Computed values

## In3SbAs2 [P3m1, no. 156]
GGA-PBEsol results
remark: doubtful: the k-mesh, or the interpolation on it, may be too coarse
polycrystalline shear modulus in the Voigt-Reuss-Hill approximation: 20.84 GPa
VRH Young's modulus: 54.91 GPa
elastic tensor component C11: 79.65 GPa
elastic tensor component C12: 40.63 GPa
νH: 0.317
empirically predicted hardness HV: 3.147 GPa

## Ba2ScSbO6 [P4/mmm]
GGA-PBE results
remark: doubtful
hole effective mass mh* harmonically averaged over directions: 1.645 m_e

## CoRu [Pm-3m, no. 221]
r²SCAN results
remark: doubtful: it includes the strain energy of another functional's geometry
formation energy per atom: 0.25 eV per atom

## CaRb2H4 [I4/mmm, no. 139], (110) in-plane biaxial strain of -3%
r²SCAN results
theoretical direct gap Eg,dir: 3.768 eV

## SnAgAu2 [P-6m2, no. 187]
LDA results
DOS near EF (about ±0.2 eV): 0.498 states/eV per atom

## BaK2S2 [P-3m1], +1% uniaxial strain along [11-20]
GGA-PBEsol results
lattice parameter a: 4.810 angstrom
unit-cell parameter c: 7.881 angstrom
density: 2.923 g/cm3
mean nearest-neighbour distance: 3.074 angstrom
shortest bond length from S to its first coordination sphere: 3.032 angstrom
maximum first-shell bond length around sulfur: 3.305 angstrom

## NbWO4 [I-4m2]
rev-vdW-DF2 results
DOS near EF (about ±0.2 eV): 0.241 states/eV per atom

## ZrTiBa2O6 [P4/mmm, no. 123], external pressure of 6 GPa
HSE03 results
theoretical band gap: 3.03 eV
experimental value: ZrTiBa2O6 (alloy, Pm-3m) at ambient pressure: band gap 3.3 eV (diffuse reflectance)

## SnCdMg6 [P4/mmm, no. 123]
LDA results
remark: doubtful: the cell isn't fully relaxed
formation energy per atom: -0.09 eV per atom

## Fe2GeO [Cmmm, no. 65]
PBE+U results
remark: doubtful: it relaxed to a cell whose proportions differ from the given one's by over 8%
DOS near EF (about ±0.2 eV): 0.397 states/eV per atom
mean Fermi speed: 5.014 10⁵ m/s
spin polarization P close to the Fermi level: -13.70 %
maximum local spin moment: 3.496 μB

## NbBiPb2O6 [Pmm2, no. 25]
rev-vdW-DF2 results
theoretical band gap: 1.37 eV

## Zn4SnGeSi2N8 [P1]
GGA-PBEsol results
theoretical band gap: 1.88 eV